CoAuAl2 [Fm-3m] by r²SCAN (remark: without LO-TO splitting) → maximum zone-center phonon frequency (no LO-TO splitting) 299 cm-1
BaMg4 [I4/mmm, no. 139] by GGA-PBEsol (remark: without LO-TO splitting) → maximum zone-center phonon frequency (no LO-TO splitting) 230 cm-1
ilmenite-type MgGeO3 [R-3] by PET-OMAD-S (machine-learned potential) (remark: without LO-TO splitting) → maximum zone-center phonon frequency (no LO-TO splitting) 682 cm-1; vs measured: highest zone-centre phonon = 722 cm⁻¹ (powder, Raman and infrared spectroscopy)
C14 SrMg2 [P6_3/mmc, no. 194] by PET-OMAD-S (machine-learned potential) (remark: without LO-TO splitting) → maximum zone-center phonon frequency (no LO-TO splitting) 236 cm-1
rock-salt lithium bromide by PET-OMAD-S (machine-learned potential) (remark: without LO-TO splitting) → maximum zone-center phonon frequency (no LO-TO splitting) 175 cm-1; vs measured: LiBr (Fm-3m): highest zone-centre phonon = 170 cm⁻¹ (film, far-infrared transmission)
RhCuAl4 [I422, no. 97] by SevenNet-l3i5 (machine-learned potential) (remark: without LO-TO splitting) → maximum zone-center phonon frequency (no LO-TO splitting) 351 cm-1
TaW2Ti [Pmmm, no. 47] by GGA-PBE (remark: without LO-TO splitting) → maximum zone-center phonon frequency (no LO-TO splitting) 277 cm-1
L21 MgNi2Sb by GGA-PBEsol (remark: without LO-TO splitting) → maximum zone-center phonon frequency (no LO-TO splitting) 284 cm-1
TiAu2Al [Fm-3m, no. 225] by PET-OMAD-S (machine-learned potential) (remark: without LO-TO splitting) → maximum zone-center phonon frequency (no LO-TO splitting) 227 cm-1
Ca3NSb [Pm-3m] by GGA-PBEsol (remark: without LO-TO splitting) → maximum zone-center phonon frequency (no LO-TO splitting) 320 cm-1
vanadium(II) selenide [P6_3/mmc, no. 194], on the lattice of NiSe by SevenNet-l3i5 (machine-learned potential) (remark: without LO-TO splitting) → maximum zone-center phonon frequency (no LO-TO splitting) 204 cm-1
α-elemental magnesium, at 0.5 GPa by GGA-PBEsol (remark: without LO-TO splitting) → maximum zone-center phonon frequency (no LO-TO splitting) 257 cm-1; vs measured: Mg (hcp, P63/mmc) at ambient pressure: highest zone-centre phonon = 7.23 THz (290 K, Γ3+ mode, from force-constant fit to measured phonon data)
TiWC [I-4m2, no. 119] by PET-OMAD-S (machine-learned potential) (remark: without LO-TO splitting) → maximum zone-center phonon frequency (no LO-TO splitting) 786 cm-1
Ta2GeSi3 [P4mm, no. 99] by GGA-PBEsol (remark: without LO-TO splitting) → maximum zone-center phonon frequency (no LO-TO splitting) 346 cm-1
L12 scandium trialuminide [Pm-3m, no. 221] by PET-OMAD-S (machine-learned potential) (remark: without LO-TO splitting) → maximum zone-center phonon frequency (no LO-TO splitting) 327 cm-1
TiWCo6 [P-6m2, no. 187] by EAM (force field) (remark: without LO-TO splitting) → maximum zone-center phonon frequency (no LO-TO splitting) 320 cm-1